DFT (PBE) predicts that 2H-SiC(10-10) (8.0 Å film, hydrogen-capped) has a computed lowest direct band-gap energy E_dir of 3.158 eV. Experimentally, bulk SiC (cubic, F-43m) has a smallest direct gap of 6.0 eV (300 K). DFT (PBE) predicts that monoclinic Hf2 In2 O7(010) (#12) (4.5 Å film) has a computed lowest direct band-gap energy E_dir of 2.487 eV. revPBE+D3(BJ) gives a 2D slab of 2H-SnS2 (#164) (4 layers) an ionization energy of 6.33 eV. As measured, SnS2 (P-3m1) has an ionisation energy of 6.44 eV (single crystal, 300 K, slight surface contamination, possible band bending, XPS). DFT (PBE) predicts that the (010) surface of monoclinic NbTe2 (C2/m) (5.4 Å film) has a density of electronic states g(E) within roughly 0.2 eV on either side of the Fermi level of 0.737 states/eV per atom. DFT (PBE) gives a 2D slab of monoclinic Se4 Sn1 Ti1 (#10) (2 layers) a workfunction of 5.64 eV. DFT (PBE) predicts that a neutral tungsten vacancy (V_W) in hexagonal Al5 W1 (#182) (36-atom cell, Al-rich) has a formation enthalpy of 1.68 eV. PET-OMat-S (machine-learned potential) predicts that alpha-MnTe(10-10) (#194) (14.6 Å film) (remark: not the ground state) has a γ_surf of 0.38 J m⁻². DFT (PBEsol) gives orthorhombic Ge2 Hf1 Si2 Ti1 (#22) a mean atomic volume of 15.6 A^3/atom. PET-OMat-S (machine-learned potential) gives a neutral germanium antisite on the hafnium site (Ge_Hf) in monoclinic Ge1 Hf1 O4 (#15) (24-atom cell, from the pure elements) a formation enthalpy of 8.08 eV. rVV10 predicts that the (111) surface of fluorite CdF2 (Fm-3m) (9.3 Å film) has an ionization energy of 8.37 eV. In experiments on CdF2 (Fm-3m), the ionisation energy is 11.7 eV (photoemission threshold, UPS). hybrid DFT (HSE06) predicts that β-Ge3N4 (P63/m) has a computed maximum gap around the Fermi energy of 3.523 eV and a computed occupied-unoccupied gap of 3.523 eV. DFT (PBE) predicts that a neutral scandium vacancy (V_Sc) in tetragonal Al1 N3 Sc2 (#139) (30-atom cell) (remark: doubtful: the moment doesn't fit the electron count, so bands are partly filled on this k-mesh) has a total spin magnetic moment of the cell of 0.526 Bohr magnetons and a largest on-site spin moment of 0.080 Bohr magnetons. DFT (PBE) gives a neutral tungsten vacancy (V_W) (site 3 of 3) in tetragonal Mo1 O12 W3 (#75) (32-atom cell, from the pure elements) (remark: doubtful: it includes the strain energy of another functional's geometry) a formation enthalpy of 16.63 eV. DFT (PBEsol) predicts that 1T-PtTe2(10-10) (7.0 Å film) has a workfunction of 4.87 eV. In experiments on PtTe2 (1T, P-3m1), the work function is 4.65 eV (single crystal, (001) face, ultraviolet photoelectron spectroscopy). DFT (PBEsol) predicts that a 2D slab of In1 S1 has a CBM depth below vacuum of 4.76 eV. rigid-ion Morse (force field) predicts that rutile SnO2(101) (#136) (10.8 Å film) has a γ_surf of 2.02 J m⁻². DFT (r2SCAN) gives Zn substituting for Sn in A15 Nb3Sn (Pm-3n) (25% Zn) a lattice parameter along the a axis of 5.266 Å, an average of the 12 shortest interatomic distances from the doping site of 2.869 Å and a per-atom volume change ΔV/V0 of -2.056 %. DFT (r2SCAN) predicts that the (11-20) surface of Ba2Li2CS (P-6m2) (6.2 Å film) has an ionization energy of 2.38 eV. DFT (PBEsol) predicts that AlB2-type TiB2 (P6/mmm) has a density of electronic states g(E) within roughly 0.4 eV on either side of the Fermi level of 0.129 states/eV per atom, a direction-averaged Drude plasma frequency of 3.645 eV, an in-plane Drude plasma frequency of 3.752 eV, an intraband plasma energy for polarisation parallel to the c axis of 3.421 eV, a ⟨ρλ⟩ (orientational average) of 22.45 10⁻¹⁶ Ω m² and a ρλ perpendicular to the c-axis of 20.55 10⁻¹⁶ Ω m². DFT (PBEsol) gives the (11-20) surface of InAlAsSb (R3m) (4.3 Å film) a γ_surf of 0.49 J m⁻². DFT (PBEsol) gives the (11-20) surface of alpha-GeTe (R3m) (12.5 Å film) a γ_surf of 0.34 J m⁻². HSE06@PBE gives a lanthanum-for-yttrium substitution (La_Y) (site 2 of 2) in monoclinic Nb1 O8 Ta1 Y2 (#5) (1 in 4) a computed maximum gap around the Fermi energy of 5.705 eV and a computed occupied-unoccupied gap of 5.705 eV. DFT (PBE) predicts that cubic CdTe (#216) has a mean atomic volume of 36.2 A^3/atom. Experiment gives it a volume of 34.01 Å³/atom (diffraction). PBE+D3(BJ) gives an antimony-for-tellurium substitution (Sb_Te) (site 3 of 3) in monoclinic La4 S3 Te3 (#8) (1 in 9) a total spin magnetic moment of the cell of 1 Bohr magnetons and a largest on-site spin moment of 0.246 Bohr magnetons. DFT (LDA) predicts that hexagonal Si2 Ti1 W1(010) (#187) (8.9 Å film) (remark: doubtful: it includes the strain energy of another functional's geometry) has a γ_surf of 2.51 J m⁻². PET-MAD-S 1.6 (machine-learned potential) gives a neutral nitrogen vacancy (V_N) (site 1 of 3) in orthorhombic C1 Hf2 N3 Zr2 (#44) (32-atom cell, from the pure elements) a formation enthalpy of 3.48 eV. DFT (PBEsol) gives trigonal As1 Ga1 In1 P1 (#156) a computed energy band gap of 0.00 eV. revPBE gives monoclinic Hg1 Se2 Te2 Zn3 (#8) a me* of 0.06 m₀. RPBE predicts that 2H-InAs(10-10) (7.6 Å film) has an ionization energy of 4.76 eV. Experimentally, InAs (F-43m) has an ionisation energy of 5.3 eV (photoemission threshold). DFT (PBE) predicts that a copper-for-gold substitution (Cu_Au) (next to 9 Au and 3 Sn) in ζ′-Au5Sn (20% Cu) has a density of electronic states g(E) within roughly 0.4 eV on either side of the Fermi level of 0.281 states/eV per atom. DFT (PBEsol) gives monoclinic Mg2 N4 Si1 Sn1 (#7) a mh* (harmonic average over directions) of 1.142 m₀, a Voigt–Reuss–Hill shear modulus of 78.56 GPa, a VRH Young's modulus of 200.6 GPa and a maximum phonon frequency at Γ (simulation cell) of 822.3 cm⁻¹. DFT (PBEsol) predicts that a sheet of Hg2Sb2Se5S has a mh* (harmonic average over directions) of 0.233 m₀ and a mixing energy relative to isostructural HgSbS3 and HgSbSe3 sheets of 1.227 meV atom⁻¹.